Computed values

Compound	Space group	Case	Functional	Ionization energy [eV]	measured
(1 1 0)-oriented AlN surface	F-43m, cubic	4.6 Å slab	r2SCAN+rVV10	5.35	AlN (P63mc): ionisation energy 9.5 eV (air-exposed epitaxial film, unchanged after sputter and anneal, synchrotron ARUPS)
(0 1 0)-oriented ordered Sb₂Se₀.₅Te₂.₅ surface	C2/m, monoclinic	4.2 Å slab	MS2	5.02	-
NbS2Br2	P-1	sheet, 1 layer	DFT (LDA)	5.76	-
lautite (CuAsS)	Pnma, orthorhombic	(1 0 0) facet, 16.9 Å slab	DFT (r2SCAN)	4.39	-
ordered Hf₀.₅Zr₀.₅Se₂	C2/m, monoclinic	free-standing 2D crystal, N = 2 layers	DFT (LDA)	5.68	-
(11-20)-oriented PbCdTe₂ surface	R-3m, rhombohedral	6.6 Å slab	DFT-PBEsol	4.60	-
(1 1 0)-oriented Cd₃SeS₂ surface	Cmc2₁, orthorhombic	12.6 Å slab	DFT (r2SCAN)	6.25	-
(1 1 1)-oriented antifluorite Mg₂Ge surface	-	3.7 Å slab	DFT-PBEsol	3.54	-
(11-20)-oriented B₃AlN₄ surface	P3m1, trigonal	4.0 Å slab	HSE06@PBE	6.13	-
(1 1 0)-oriented InP surface	-	6.2 Å slab	DFT-PBE	5.22	ionisation energy 5.69 eV ((110) face, photoelectric threshold)
(11-20)-oriented NaBiF₄ surface	R-3m, rhombohedral	4.0 Å slab	rSCAN	7.07	-
(11-20)-oriented delafossite CuRhO₂ surface	R-3m, rhombohedral	9.2 Å slab	PBE+rVV10L	4.64	-